We ran MACE-MPA-0+D3(BJ) (machine-learned potential) on CsCl-type CsBr (Pm-3m) and found that its volume is 39.9 Å³ per atom.
We ran r2SCAN on trigonal YAlO3 (P3m1) and found that its volume is 12.2 Å³ per atom. In experiments on YAlO3 (P63/mmc), the volume is 12.34 Å³/atom (diffraction).
When HfMoO5 (Pm) is calculated with PBEsol, the volume is 13.4 Å³ per atom.
When triclinic H2Zn4AsPO10 (P1) is calculated with PBEsol, the volume is 11.2 Å³ per atom.
We ran PBE+D3 on tetragonal Ba5SrPbSnO2 (P4/mmm) and found that its volume is 32.2 Å³ per atom.
When Al2In2GaP5 (Pm) is calculated with MACE-MPA-0+D3(BJ) (machine-learned potential), the volume is 22.4 Å³ per atom.
When rhombohedral ZnSnPAs (R3m) is calculated with PBE, the volume is 24.7 Å³ per atom.
We ran SevenNet-0 (machine-learned potential) on orthorhombic Zn3S2Se (Imm2) and found that its volume is 21.3 Å³ per atom.
We ran r2SCAN on B19 MoIr and found that its volume is 14.8 Å³ per atom. Measurements on it find a volume of 14.64 Å³/atom (diffraction).
When cubic ordered AlAs0.75P0.25 (Pm-3m) is calculated with PET-OMat-S (machine-learned potential), the volume is 18.0 Å³ per atom.
When YTlBr4 (Cmmm) is calculated with PET-MAD-S 1.6 (machine-learned potential), the volume is 39.8 Å³ per atom.
When zinc-blende Si0.5Ge0.5 is calculated with LDA, the volume is 20.6 Å³ per atom.
We ran LDA on MgCdTe2 (I-42d) and found that its volume is 33.0 Å³ per atom.
We ran EAM (force field) on orthorhombic CoCuAl2 (Pmn21) (remark: doubtful: it relaxed to a cell whose proportions differ from the given one's by over 8%) and found that its volume is 14.0 Å³ per atom.
When SnGeS3Se (C2/m) is calculated with PBEsol, the volume is 22.0 Å³ per atom.
When Cs3Sb2I9 (P-3m1) is calculated with PBEsol, the volume is 44.2 Å³ per atom. As measured, it has a volume of 46.04 Å³/atom (diffraction).